Computed values

DFT-PBEsol predicts that a (11-20)-oriented surface of Ru-Co-Cu compound RuCoCu2 (space group P3m1) (3.9-Å-thick slab) has a ⟨dNN⟩ of 2.388 angstrom, a slab thickness between the outermost nuclei of 2.417 angstrom and a min. internuclear distance of 2.233 angstrom. DFT (LDA) predicts that a sheet of Pt2SSe3 (space group Pm) (1 layer) (remark: doubtful) has a valence band maximum below the vacuum level of 5.86 eV. DFT-PBE predicts that the Co-Ag compound CoAg (space group P4/nmm) (remark: doubtful: it includes the strain energy of another functional's geometry) has an E_form of 0.27 eV/atom. HSE06@PBE predicts that a (110)-oriented surface of bismuth tantalate (space group I4_1/amd) (10.6-Å-thick slab) has an electron affinity (EA) of 4.01 eV. HSEsol gives a slab model of the (001) surface of ytterbium telluride (≈12 Å thick, Yb → Zn substitution at the outermost Yb sites) a calculated VBM–CBM gap of 0.00 eV. PW91 predicts that a (110)-oriented surface of ordered GaP0.5As0.5 (space group Pmc2_1) (10.3-Å-thick slab) (remark: doubtful: it includes the strain energy of another functional's geometry) has a γ_surf of 0.55 J/m^2. PET-OMat-S (machine-learned potential) predicts that ordered InCl0.5I0.5 (space group C2/m) has an E_form of -0.78 eV/atom. MACE-MPA-0 (machine-learned potential) predicts that a (110)-oriented surface of Mn-Cu-Cd-Al compound MnCuCdAl (space group P4mm) (6.0-Å-thick slab) has a γ_surf of 1.15 J/m^2. PBE+D3(BJ) predicts that Ge replacing Ga (next to 1 Ga, 2 Se and 1 Te) in Ga3Te2Se (space group C2/m) (1 of 18 replaced) has a unit-cell parameter a of 17.34 angstrom, a lattice parameter b of 4.041 angstrom, a cell parameter along the c axis of 10.17 angstrom, an average nearest-neighbor distance at the 4-coordinate dopant site of 2.618 angstrom and a lattice volume change on a per-atom basis of 0.673 %. rVV10 predicts that Nb2CAs MAX phase has a density of states N(E) averaged over approximately EF ± 0.4 eV of 0.361 states/eV per atom. DFT-PBE predicts that a neutral Te vacancy defect (site 1 of 4) in ordered Sn0.2Ge0.8S0.2Te0.8 (space group Cm) (30-atom host supercell, chemical potentials taken from the elemental phases) has a defect formation enthalpy ΔHf of 1.82 eV. WC predicts that a (100)-oriented surface of Cd2HgTe3 (cadmium mercury telluride) (space group I-4m2) (4.7-Å-thick slab) has a calculated smallest valence-to-conduction band gap at the same k-point of 1.480 eV. DFT-PBE predicts that a (11-20)-oriented surface of Rb2PdC2 (rubidium palladium carbide) (space group P-3m1) (5.3-Å-thick slab) has a valence band maximum below the vacuum level of 1.09 eV. DFT-r2SCAN predicts that the Li-Ag-Bi compound Li2AgBi (space group F-43m) has a unit-cell parameter a of 6.792 angstrom, a ρ of 7.011 g/cm^3, a ⟨dNN⟩ of 2.941 angstrom and an average distance from Bi to its 8 nearest neighbors of 2.941 angstrom. As measured, it has a = 6.736 Å (diffraction). DFT-PBEsol predicts that O replacing N (next to 6 Sc) in Y2Sc3N5 (yttrium scandium nitride) (space group I4/mmm) (10% O doping) has a calculated energy of the lowest unoccupied state relative to the highest occupied state of 0.000 eV. r2SCAN0 predicts that cadmium chromium selenide spinel has a largest on-site spin moment of 3.241 Bohr magnetons.